First-principles data

Compound & Symmetry & Case & Theory & Remark & Result & expt. \\
\hline
Ge1 Se1 Te1 & - & sheet, under an in-plane biaxial strain of +0.5% & hybrid DFT (HSE06) & - & computed band gap 0.00 eV & - \\
Hf1 Pt2 S8 Sn1 & P2/m & in the TiSnPt2S8 lattice & r²SCAN+rVV10 & - & computed band gap 0.00 eV & - \\
Mo3 Ti5 & P4/mmm & - & DFT-PBEsol & - & mean atomic volume 15.8 Å^3/atom & - \\
Mn2 S3 Se3 V2 & Pm & - & hybrid DFT (HSE06) & - & computed band gap 0.00 eV & - \\
Ca1 Ge4 La1 Mn4 & P4/mmm & - & HSE03 & - & computed band gap 0.00 eV & - \\
As2 Mg1 O6 & P-31m & - & DFT (r2SCAN) & - & bulk elastic modulus 156 GPa & - \\
C2 Cr1 Mo2 & R-3m & in the VMo2C2 lattice & r²SCAN+rVV10 & - & net magnetization 0.37 μB/atom & - \\
CaMnCl6 & R-3 & - & DFT (LDA) & - & mean atomic volume 21.4 Å^3/atom & - \\
Cr1 Cu1 Ta2 & P4/mmm & - & OFR2 & - & mean atomic volume 14.6 Å^3/atom & - \\
Ge1 Mg1 O6 Te1 & P312 & - & SCAN & - & CBM effective mass 0.37 m_0 & - \\
Au4Ag4Ge & I4/mmm & - & DFT-PBEsol & - & mean atomic volume 16.9 Å^3/atom & - \\
C2 N2 Te3 & Pnma & (100) in-plane biaxial strain of +2.4% & HSEsol & - & computed band gap 2.30 eV & - \\
As1 Cs2 P1 Pb2 & R3m & - & hybrid DFT (HSE06) & - & computed direct gap Eg,dir 0.985 eV; reciprocal of the direction-averaged inverse hole effective mass 0.422 m_0 & - \\
Mn2 Pd5 Sb1 & I4/mmm & - & vdW-DF-cx & not the ground state; doubtful: it includes the strain energy of another functional's geometry & E_form -0.25 eV atom⁻¹ & - \\
La2 O5 Se2 Sn2 & I4/mmm & - & DFT-PBEsol & - & mean atomic volume 18.3 Å^3/atom & - \\
Ni2 Pd2 Sn3 & Amm2 & - & DFT-PBEsol & - & E_form -0.24 eV atom⁻¹ & - \\
Au5Al3 & P4/mmm & - & DFT (r2SCAN) & - & E_form -0.31 eV atom⁻¹ & - \\
Cd1 La1 Pb1 & P6_3mc & - & OFR2 & - & E_form -0.51 eV atom⁻¹ & - \\
Al2 Ga3 In2 P7 & R3m & - & DFT (r2SCAN) & - & computed band gap 1.47 eV & - \\
Co2 Ge4 Pt1 & R-3m & - & PBEsol+DMFT & - & largest long-lived d-shell local moment in the paramagnetic state 0.102 μ_B; max. instantaneous d moment 1.346 μ_B; effective mass enhancement 1.209 & - \\
F6 Pb1 Rb1 Rh1 & F-43m & - & MN15-L & doubtful & reciprocal of the direction-averaged inverse hole effective mass 5.801 m_0 & - \\
Pd1 Zn2 & C2/m & in the PdAu2 lattice & DFT-PBEsol & - & DOS within ~0.2 eV of EF 0.369 states/eV per atom & - \\
Cd2 F7 K3 & I4/mmm & in the K3Zn2F7 lattice & hybrid DFT (HSE06) & - & computed direct gap Eg,dir 7.113 eV; median optical excitation energy 17.63 eV & - \\
dititanium trioxide & Ia-3 & in the Mn2O3 lattice & MACE-MPA-0 (machine-learned potential) & - & bulk elastic modulus 130 GPa & unstrained Ti2O3 (R-3c): bulk modulus = 206 GPa (powder, synchrotron X-ray diffraction in a diamond anvil cell) \\